We ran PBEsol on Bi4AsO4I (space group C2/m) and found that its shortest O–neighbor distance in the first coordination shell is 2.234 angstrom and its maximum distance from O to its first-shell neighbors is 2.396 angstrom.
When BeS2 (space group Cccm) (+4.5% biaxial strain in the (001) plane) is calculated with PBE, the computed direct gap Eg,dir is 0.998 eV.
When Mg5S3Se2 (space group R3m) is calculated with r²SCAN, the electron effective mass m* is 0.25 mₑ.
When O5TiW (space group Pmm2) is calculated with PBE, the average volume per atom is 13.5 Å^3/atom.
When Y2ScGaN4 (space group P2/m) is calculated with PBEsol, the orientationally averaged effective hole mass (harmonic average) is 0.327 mₑ, the Hill shear modulus is 99.65 GPa, the E_VRH is 252.0 GPa, the Poisson's ratio from the Hill-averaged bulk and shear moduli is 0.265 and the longitudinal acoustic velocity (polycrystalline average) is 7.300 km/s.
When KO6Pb2Sc (space group Amm2) is calculated with PBEsol, the average volume per atom is 15.3 Å^3/atom.
We ran LDA on MoOS (space group P4/nmm) (remark: doubtful: it relaxed to a cell whose proportions differ from the given one's by over 8%) and found that its density of states within about 0.2 eV of the Fermi energy is 0.514 states/eV per atom.
We ran PBE on RuS4Sn (space group Cmmm) and found that its computed electronic band gap is 0.00 eV.
We ran rev-vdW-DF2 on YSc2In2N5 (space group Immm) (+1.6% biaxial strain in the (001) plane) and found that its electron effective mass m* is 0.15 mₑ.
We ran PBEsol on HgNa4P2 (space group R-3m) and found that its softest optical mode frequency at q = 0 (negative if unstable) is 49.14 cm-1.
When AlCu2InO4 (space group P-3m1) ((10-10) biaxial strain, ε = +2%) is calculated with PBEsol, the softest optical mode frequency at q = 0 (negative if unstable) is 58.05 cm-1.
When TaNbO5 (space group P2/m) (+2.25% biaxial strain in the (001) plane) is calculated with LDA, the computed direct gap Eg,dir is 2.493 eV.
When aluminum orthoborate (AlBO3) (space group R-3c) (constrained to the CrBO3 lattice) is calculated with PBEsol (remark: without LO-TO splitting), the highest Γ-point phonon frequency is 1186 cm-1.
When Ga2AlSbAs2 (space group Imm2) is calculated with PBE+D4, the electron effective mass m* is 0.04 mₑ.
We ran PBE on I2OSr2 (space group Ibam) (+1% biaxial strain in (100), no Poisson relaxation) and found that its mean NN distance is 2.818 angstrom, its shortest Sr–neighbor distance in the first coordination shell is 2.405 angstrom and its maximum distance from Sr to its first-shell neighbors is 2.405 angstrom.
When HfGeO4 (space group P-4m2) is calculated with MACE-MPA-0 (machine-learned potential), the single-crystal elastic constant C11 is 271.9 GPa, the single-crystal elastic constant C12 is 268.9 GPa, the single-crystal elastic constant C13 is 64.12 GPa, the single-crystal elastic constant C33 is 163.2 GPa and the single-crystal elastic constant C44 is -306.3 GPa.
When cobalt (Co) (space group Fm-3m) is calculated with PBE, the bulk modulus B0 is 219 GPa. As measured, Co (Fm-3m) has a bulk modulus of 187 GPa (fcc).
When Ti4Hf2C5 (space group R-3m) is calculated with PBEsol, the theoretical density is 7.484 g/cm3, the mean NN distance is 2.111 angstrom, the cell parameter a is 3.420 angstrom, the lattice parameter c is 39.99 angstrom and the average Ti-site bond length (4 nearest neighbors) is 2.060 angstrom.
We ran HSE06 on As2CuIn3Se2 (space group P-4m2) and found that its computed direct gap Eg,dir is 0.487 eV.
We ran HSE06@PBE on Li2NbO6Sb (space group R3) and found that its computed electronic band gap is 4.83 eV.
When FeO3Sb (space group R3m) is calculated with PBE+U, the maximum spin magnetic moment on a single atom is 4.175 μB.
When Al2Cu (space group P-3m1) is calculated with EAM (force field) (remark: doubtful: it relaxed to a cell whose proportions differ from the given one's by over 8%), the average volume per atom is 13.8 Å^3/atom. In experiments on Al2Cu (I4/mcm), the volume is 14.96 Å³/atom (diffraction).
We ran PBE on CGe3Si3Sn (space group Cm) (under uniaxial strain of +2.4% in the [001] direction, other dimensions fixed) and found that its computed electronic band gap is 0.00 eV.
When wurtzite zinc(II) selenide is calculated with LDA, the Hill shear modulus is 30.62 GPa, the E_VRH is 80.33 GPa, the single-crystal elastic constant C11 is 114.5 GPa, the single-crystal elastic constant C12 is 54.57 GPa and the single-crystal elastic constant C13 is 41.56 GPa. As measured, ZnSe (F-43m) has a shear modulus of 28.9 GPa (polycrystal, ultrasonic pulse-echo overlap) and a Young's modulus of 71 GPa (298 K, Irtran 4).